When a two-dimensional structure of SnVSe₄ is calculated with PBE, the average DOS within approximately ±0.2 eV of the Fermi level is 0.499 states/eV per atom, the spin polarization near EF is 64.18 % and the largest local magnetic moment (spin contribution) is 0.982 μB.
When RbOH (space group Cmcm) (+1% biaxial strain in the (001) plane) is calculated with PET-OMat-S+D3(BJ) (machine-learned potential) (remark: without LO-TO splitting), the top zone-centre optical mode is 3718 1/cm.
When Mo₃WS₂Se₆ (space group Cm, No. 8) ((100)-plane biaxial strain: -4.5%, cell clamped out of plane) is calculated with r²SCAN+D3(BJ) (remark: doubtful), the harmonic mean of the directional hole effective masses is 1.371 m_0.
We ran Vashishta (force field) on WZ InP (under uniaxial strain of -0.8% in the [11̄00] direction) (remark: without LO-TO splitting) and found that its top zone-centre optical mode is 359 1/cm. Experimentally, unstrained InP (zinc blende (B3), F-43m) has a highest zone-centre phonon of 306.9 cm⁻¹ (confocal micro-Raman).
When CrTaN₂ (space group P6̄m2, No. 187) (at 6 GPa) is calculated with PBEsol, the average DOS within approximately ±0.2 eV of the Fermi level is 0.665 states/eV per atom, the mean magnitude of the group velocity on the Fermi surface is 2.252 10⁵ m/s, the spin polarization near EF is 40.32 % and the largest local magnetic moment (spin contribution) is 0.594 μB.
We ran PET-OMat-S+D3(BJ) (machine-learned potential) on Zn2SeTe (space group P3m1) (+1% biaxial strain in the (0001) plane) and found that its lowest zone-center optical phonon frequency (negative if imaginary) is 39.00 1/cm.
We ran HSEsol on a two-dimensional structure of ordered WS₁.₅Se₀.₅ and found that its calculated direct gap Eg,dir is 2.381 eV.
We ran PBE on Zr₂Ni₄Si₄Ge (space group Ibam, No. 72) and found that its length of lattice vector a is 7.471 Å, its unit-cell edge length b is 15.65 Å and its lattice constant c is 5.267 Å.
When Al₂AsBi (space group P3m1, No. 156) is calculated with r2SCAN, the incompressibility is 57 GPa.
We ran LDA on Cd₅CoO₆ (space group P3m1, No. 156) (remark: doubtful: it includes the strain energy of another functional's geometry) and found that its ΔEf is -1.04 eV per atom.
When NbVCN (space group P3m1, No. 156) (-3% equibiaxial strain in (0001)) is calculated with r2SCAN, the average DOS within approximately ±0.2 eV of the Fermi level is 0.436 states/eV per atom, the mean magnitude of the group velocity on the Fermi surface is 3.735 10⁵ m/s, the strain-induced change in total energy is 41.27 meV per atom and the direction-averaged in-plane stress σip (positive for tension) is -23.16 GPa.
When wurtzite CdSe (space group P6₃mc, No. 186) is calculated with PW91, the mean atomic volume is 29.8 Å³/atom. When it is measured, the volume is 28.05 Å³/atom (diffraction).
When Mg₂Ge₂N₃Cl₃ (space group R3, No. 146) is calculated with HSE06@PBE, the calculated band gap is 2.95 eV.
When W₃HfO₈ (space group C2/m, No. 12) is calculated with PBEsol, the average DOS within approximately ±0.4 eV of the Fermi level is 0.440 states/eV per atom.
We ran MACE-MPA-0 (machine-learned potential) on GeSi₁₁ (space group Pmm2, No. 25) and found that its incompressibility is 85 GPa.
When NiPtFe₂ (space group P2/m, No. 10) is calculated with PBEsol, the average DOS within approximately ±0.2 eV of the Fermi level is 0.887 states/eV per atom, the mean magnitude of the group velocity on the Fermi surface is 3.102 10⁵ m/s, the spin polarization near EF is -56.25 % and the largest local magnetic moment (spin contribution) is 2.782 μB.
We ran PBE+U on EuRe6Fe6 (space group Immm) and found that its mean atomic volume is 15.0 Å³/atom.
When Ti₃Al₃C₄ (space group P3m1, No. 156) is calculated with r2SCAN (remark: doubtful: it includes the strain energy of another functional's geometry), the ΔEf is -0.34 eV per atom.
When Al₅Ta₃ (space group P4/mmm, No. 123) is calculated with PBEsol, the mean atomic volume is 16.0 Å³/atom.
We ran HSE06@PBE on Al₃In₃P₄As₂ (space group Cm, No. 8) ((010)-plane biaxial strain: +1.6%, cell clamped out of plane) and found that its calculated band gap is 1.90 eV.
We ran WC on ordered Sc₀.₅In₀.₅N (space group Pmn2₁, No. 31) and found that its harmonic mean of the directional hole effective masses is 1.099 m_0.
When TaAgO₃ (space group R3̄c, No. 167) (+4.5% uniaxial deformation along [11̄00], cell otherwise fixed) is calculated with SevenNet-0 (machine-learned potential), the strain-induced change in total energy is 16.33 meV per atom and the uniaxial normal stress (compression negative) is 9.681 GPa.
We ran GW (G₀W₀@PBE) on rhombohedral MoS₂ (-1.5% equibiaxial strain in (0001)) and found that its calculated band gap is 1.19 eV.
We ran LDA on Co3Ni2Si10 (space group C2/m) (-1% uniaxial strain along [001]) and found that its average DOS within approximately ±0.4 eV of the Fermi level is 0.212 states/eV per atom.